DFT results

[PET-OMat-S (machine-learned potential)] Cu12Sn3Sb (space group #25): heat of formation = 0.02 eV atom⁻¹
[DFT (PBEsol)] Zr2CN (space group #123), uniaxial strain ∥ [100]: +0.75%: volume per atom = 12.3 Å3/atom
[PBE+D3(BJ)] ordered GaTe0.25Se0.75 (space group #156), 2 GPa: dilatation ΔV/V = -5.452 %
[MACE-MPA-0+D3(BJ) (machine-learned potential)] rutile TiO2 (space group P42/mnm), +1.5% biaxial strain in the (001) plane: volume per atom = 10.7 Å3/atom; vs expt.: unstrained TiO2 (P42/mnm): volume = 10.39 Å³/atom (diffraction)
[HSE06@PBE] GeSb2Se2Te2, 2D sheet, in-plane strain: -1.5%, biaxial: calculated Eg = 0.83 eV
[HSE03] PbFe2SnO6 (space group #146): calculated minimum direct energy gap = 2.137 eV, highest spin magnetic moment among all atomic sites = 4.141 μB
[rigid-ion Morse (force field)] BaSrZr2O6 (space group Fm-3m) (remark: doubtful): energy relative to the Amm2 ordering = 1.758 meV per atom
[DFT (LDA)] Cr6AlSi (space group Pm-3) (remark: doubtful: it includes the strain energy of another functional's geometry): heat of formation = -0.22 eV atom⁻¹
[DFT (LDA)] Heusler TiRu2Al: N(E) within ~0.2 eV of EF = 0.875 states/eV per atom, mean carrier speed at the Fermi energy = 3.408 10⁵ m/s
[rVV10] GaAs (space group #194): mean carrier speed at the Fermi energy = 3.880 10⁵ m/s
[MACE-MPA-0 (machine-learned potential)] Pb3HfSn2O9 (space group #65): lowest zone-centre optic mode frequency (negative when imaginary) = -126.9 cm⁻¹
[DFT (PBEsol)] ordered AlP0.5As0.5 (space group #6): volume per atom = 21.6 Å3/atom
[PET-OMAD-S (machine-learned potential)] TaSiC2 (space group #156): lowest zone-centre optic mode frequency (negative when imaginary) = 67.23 cm⁻¹
[PBE+D3(BJ)] Bi3SbSeTe5 (space group Pm), -2.4% uniaxial strain along [100] (remark: doubtful: the gap is so narrow that the bands may be inverted): electron band mass = 0.14 m0
[DFT (LDA)] C40 VSi2 (space group P6422): N(E) within ~0.2 eV of EF = 0.571 states/eV per atom, Hill shear modulus = 164.5 GPa, modulus of elasticity (Hill average) = 384.3 GPa, total energy with respect to the P6222 structure = 0.00 meV per atom, polycrystalline Poisson's ratio ν (Hill average) = 0.168, vL (polycrystal) = 9.209 km/s; vs expt.: shear modulus = 147.9 GPa (single crystal, Hill average of measured single-crystal elastic constants), Young's modulus = 331 GPa, Poisson's ratio = 0.158 (single crystal, Hill average of measured single-crystal elastic constants), longitudinal speed of sound = 8.757 km/s (ultrasonic)
[DFT (PBEsol)] ordered Al0.5In0.5CuO2 (space group #164): heat of formation = -1.57 eV atom⁻¹